Pt3Se2Te4 (C2/m), C2/m ordered phase, 39% dissimilar pairs; PBE+D3(BJ); theoretical band gap: 0.00 eV
Au4Ge3Si3 (P-6m2), constrained to the Pt4Ge3Si3 lattice; PBE; mean distance to the nearest neighbour: 2.535 Å; mean distance from the Au site to its 8 nearest neighbours: 2.603 Å
cubic LaAlO3 (Pm-3m), (001) in-plane biaxial strain of +1.6%, no out-of-plane cell relaxation; PBE; energy relative to the unstrained cell: 6.968 meV/atom; mean in-plane stress, positive in tension: 6.636 GPa
SnSi5Ge5C (Pm); PBEsol; density of states within about 0.4 eV of the Fermi level: 0.123 states/eV per atom
Hf2ZrTiN4 (Cm), ε_biax = +1.5% in the (010) plane; PET-OMAD-S (machine-learned potential); volume: 11.2 Å³/atom
B2 PdAl (Pm-3m), ε_biax = -1% in the (110) plane; PBEsol; volume: 14.0 Å³/atom
InSc2N3 (P-3m1), constrained to the YSc2N3 lattice; PBE (remark: without LO-TO splitting); highest zone-center phonon frequency: 570 cm-1
Cd3Hg5S8 (P3m1); PET-MAD-S 1.6 (machine-learned potential) (remark: without LO-TO splitting); highest zone-center phonon frequency: 290 cm-1
MgCdZn2O4 (P3m1), ε_biax = -0.75% in the (0001) plane; PBE+D3(BJ); hole mass (harmonic mean over directions): 0.590 m_e
Ni3Cu3Sn2 (R-3m); PBE; lattice constant a: 4.272 Å; lattice constant c: 20.97 Å; density: 9.083 g/cm³; mean distance to the nearest neighbour: 2.559 Å; shortest distance from Cu to its first shell of neighbours: 2.513 Å; longest distance from Cu to its first shell of neighbours: 2.988 Å
MoNbSe4 (P-6m2); PBEsol+SOC; density of states within about 0.2 eV of the Fermi level: 0.465 states/eV per atom
SnGeSi10 (Cm), (010) in-plane biaxial strain of -3.6%, no out-of-plane cell relaxation; PBE; mean in-plane stress, positive in tension: -8.345 GPa
MnAl (Pm-3m), +1.5% [110]/[001] shear strain; r²SCAN; theoretical band gap: 0.00 eV
CdSn3S4 (P4mm); SevenNet-0 (machine-learned potential) (remark: doubtful: it includes the strain energy of another functional's geometry); formation energy: -0.35 eV/atom
Ba2MnHgS4 (P4/mmm), +1.5% [100]/[001] shear strain; PET-OMat-S (machine-learned potential); energy relative to the unstrained cell: -0.044 meV/atom; shear stress: -0.017 GPa
Al2Cu (P-3m1); PET-OMat-S (machine-learned potential); volume: 14.6 Å³/atom; vs measured: Al2Cu (I4/mcm): volume = 14.96 Å³/atom (diffraction)
LaYAl2O6 (R32), ε = +3.6% along [11-20], all other strain components zero; r2SCAN+D3(BJ) (remark: doubtful: the cells may differ in a second way, such as a distortion that only some of them made, so their differences needn't come from the stated change); mean electron effective mass: 1.12 m_e
MgCd3Zn2Te6 (P3m1), ε_biax = +2% in the (0001) plane; PBEsol; energy relative to the unstrained cell: 5.738 meV/atom; mean in-plane stress, positive in tension: 1.465 GPa
HfTiN2 (Pmmn), ε_biax = -3% in the (001) plane; PET-MAD-S 1.6 (machine-learned potential) (remark: without LO-TO splitting); highest zone-center phonon frequency: 619 cm-1
Hf2Sn2TeS3Se4, atomically thin sheet, isotropic in-plane strain of -2%; PBEsol; energy relative to the unstrained cell: 8.112 meV/atom; mean in-plane stress, positive in tension: -1.671 N/m
BiScO3 (Pnma), -1.5% [100] uniaxial strain; PBEsol; volume: 12.9 Å³/atom; vs measured: unstrained BiScO3 (C2): volume = 13.73 Å³/atom (diffraction)
ZrCl3 (P63/mcm), ε_biax = +0.8% in the (0001) plane; LDA (remark: doubtful: the k-points may have missed a band edge, or a crossing of bands); density of states within about 0.2 eV of the Fermi level: 0.339 states/eV per atom
AlB2-type TiB2; PBEsol; density of states within about 0.2 eV of the Fermi level: 0.125 states/eV per atom; shear modulus (Hill average): 269.6 GPa; Young's modulus (Hill average): 604.3 GPa; elastic constant C11: 676.0 GPa; elastic constant C12: 71.20 GPa; elastic constant C13: 110.8 GPa; vs measured: shear modulus = 259 GPa (ceramic, extrapolated to zero porosity), Young's modulus = 529 GPa (ceramic), C11 = 660 GPa (single crystal, dynamic resonance), C12 = 56.5 GPa (single crystal, 300 K, rectangular parallelepiped resonance), C13 = 101 GPa (hexagonal)
PdCoOS (R3m), +2% biaxial strain in the (11-20) plane, other dimensions held; LAK; mean Fermi velocity: 4.646 10⁵ m/s; energy relative to the unstrained cell: 12.26 meV/atom; mean in-plane stress, positive in tension: 6.803 GPa
antiperovskite Co4N; PW91; density of states at the Fermi level: 1.584 states/eV per atom; spin polarisation near the Fermi level: -82.81 %; largest spin moment on one atom: 1.900 μB; vs measured: Co4N (Pm-3m): ordered moment = 1.43 μB (film, for Co, 300 K, XMCD)
BaCeO2F2 (R3m), ε_biax = -0.5% in the (10-10) plane; PET-OMat-S (machine-learned potential); volume: 16.9 Å³/atom
Mo2Se3Te (P-3m1); PET-OMat-S+D3(BJ) (machine-learned potential); shear modulus (Hill average): 32.35 GPa; Young's modulus (Hill average): 80.58 GPa; highest zone-centre vibration of the computed cell: 343.0 cm⁻¹; energy relative to the P3m1 order with 6% unlike pairs: 1.895 meV/atom; Poisson's ratio (Hill average): 0.245
Sr2HfTiO6 (P4/mmm), at 8 GPa; PBE (remark: doubtful); hole mass (harmonic mean over directions): 1.182 m_e
CuCo2O4 (R3m); PBEsol; volume: 9.3 Å³/atom
Ge7SiC8 (P3m1), ε_biax = +1.6% in the (0001) plane; GFN1-xTB (tight binding); volume: 13.6 Å³/atom
grattarolaite (Fe3PO7), (0001) in-plane biaxial strain of +2.4%, no out-of-plane cell relaxation; LDA (remark: not the ground state); largest spin moment on one atom: 4.159 μB; vs measured: unstrained Fe3PO7 (rhombohedral, R3m): ordered moment = 4.14 μB (for Fe, neutron powder diffraction)
Sb2GaP2As (P3m1); PBEsol; formation energy: 0.14 eV/atom